Crystal, Space group, System, Functional, Remark, Result, experimental value
stishovite (SiO2), P42/mnm, -, PET-OMat-S (machine-learned potential), -, mean atomic volume 8 A^3/atom, volume 7.76 Å³/atom (diffraction)
trigonal ordered Sn0.5Ge0.5, P3m1, -, DFT (LDA), without LO-TO splitting, highest phonon wavenumber at q = 0 (without LO–TO splitting) 239 1/cm, -
tetragonal MoPt2Cu, P4/mmm, -, DFT-HSE06, -, mean atomic volume 14 A^3/atom, -
rhombohedral GaAl6P4As3, R3m, -1% (11-20) biaxial strain, DFT-PBEsol, without LO-TO splitting, highest phonon wavenumber at q = 0 (without LO–TO splitting) 468 1/cm, -
tetragonal TaTiW3, I4mm, -, DFT-r2SCAN, -, mean atomic volume 16 A^3/atom, -
cubic TiIr7, Fm-3m, +2% (001) biaxial strain, PET-OMat-S (machine-learned potential), without LO-TO splitting, highest phonon wavenumber at q = 0 (without LO–TO splitting) 196 1/cm, -
tetragonal Ag2CuGeTe4, I-42m, -, DFT-HSE06, -, formation energy from the elements -0.1 eV/atom, -
monoclinic Au3Sn6BiSb2, C2/m, uniaxial [001] strain of -1.5%, DFT-PBEsol, without LO-TO splitting, highest phonon wavenumber at q = 0 (without LO–TO splitting) 133 1/cm, -
monoclinic LiLa2RuO6, C2/m, -, DFT-r2SCAN, not the ground state, hole effective mass (harmonic mean over directions) 2.129 m_0; largest local spin magnetic moment μ_spin 1.750 Bohr magnetons, "LiLa2RuO6 (P21/c): ordered moment 2.2 μB (for Ru, give or take 0.2, by neutron diffraction)"
trigonal Nb2WVC4, P3m1, -, PET-OMat-S (machine-learned potential), -, C44 93.82 GPa; νH 0.298; polycrystalline P-wave velocity 7.335 km/s; vt (polycrystal) 3.931 km/s; Debye temperature from elastic wave velocities 591.0 K, -
tetragonal sodium niobium oxide (NaNbO3), P4mm, -, TASK, -, calculated bandgap 2.6 eV, "NaNbO3 (Pbcm): optical gap 3.5 eV (at an unstated temperature, by electron energy-loss spectroscopy, on a polycrystal)"
HfZrCu4, F-43m, -, MACE-MPA-0 (machine-learned potential), -, mean atomic volume 15 A^3/atom, -
hexagonal ZrPdAl, P63/mmc, lattice fixed to that of ZrNiAl, r²SCAN+rVV10, -, density of states N(E) averaged over approximately EF ± 0.2 eV 0.389 states/eV per atom, -
orthorhombic Zr2Co2Ag, Immm, +0.75% (001) biaxial strain, TM, -, density of states N(E) averaged over approximately EF ± 0.2 eV 0.687 states/eV per atom; DOS spin polarization near EF 5.62 %; largest local spin magnetic moment μ_spin 0.621 Bohr magnetons, -
orthorhombic Al3GaC2O2, Fmm2, -, DFT-r2SCAN, -, mean atomic volume 11 A^3/atom, -
Li3BN2, P42/mnm, at 10 GPa, DFT-PBEsol, without LO-TO splitting, highest phonon wavenumber at q = 0 (without LO–TO splitting) 1768 1/cm, -